{"compound": "AlScSe2Te", "space_group": "R3m, rhombohedral", "method": "PBE+D3(BJ)", "calculated minimum direct band gap [eV]": 1.428}
{"compound": "NiMn11O16", "space_group": "P2, monoclinic", "method": "r²SCAN", "net magnetic moment μ [μ_B/atom]": 0.1}
{"compound": "ScHF2", "space_group": "P4/mmm, tetragonal", "method": "r²SCAN", "remark": "doubtful: it includes the strain energy of another functional's geometry", "formation energy from the elements [eV per atom]": -2.9}
{"compound": "GaLiI4", "system": "free-standing 2D crystal", "method": "PBE", "IP [eV]": 5.9}
{"compound": "ScBiO3", "space_group": "Pnma, orthorhombic", "system": "uniaxial strain ε = -1.5% along [100]", "experiment": "unstrained ScBiO3 (C2): volume = 13.73 Å³/atom (diffraction)", "method": "PBEsol", "atomic volume [A^3/atom]": 13}
{"compound": "Mo2TiNbTe8", "space_group": "Pmm2, orthorhombic", "method": "r²SCAN", "calculated band gap Eg [eV]": 0.0}
{"compound": "Ni5Co5TaCa", "space_group": "Cmm2, orthorhombic", "method": "LDA", "density [g/cm3]": 9.358, "mean NN distance [Å]": 2.365, "a [Å]": 4.655, "lattice constant b [Å]": 8.004, "lattice parameter c [Å]": 7.706, "average nearest-neighbor distance at the 18-coordinate Ta site [Å]": 2.890}
{"compound": "SnGa2Ti2Ge", "space_group": "P4mm, tetragonal", "system": "-3.6% biaxial strain parallel to (001)", "method": "MACE-MPA-0 (machine-learned potential)", "atomic volume [A^3/atom]": 17}
{"compound": "ZrSi5N8", "space_group": "F-43m, cubic", "method": "GLLB-SC", "calculated minimum direct band gap [eV]": 5.918}
{"compound": "ZnCdCl4", "system": "free-standing 2D crystal, in-plane εxx = εyy = +3%", "method": "PET-MAD-S 1.6 (machine-learned potential)", "E_strained − E_unstrained [meV atom⁻¹]": 10.61, "average in-plane stress σ2D (+ tensile, − compressive) [N/m]": 1.346}
{"compound": "Cu2CaP2", "space_group": "I4/mmm, tetragonal", "method": "PET-OMat-S (machine-learned potential)", "formation energy from the elements [eV per atom]": -0.6}
{"compound": "HfNF", "space_group": "F-43m, cubic", "method": "PBEsol", "bulk modulus B [GPa]": 231}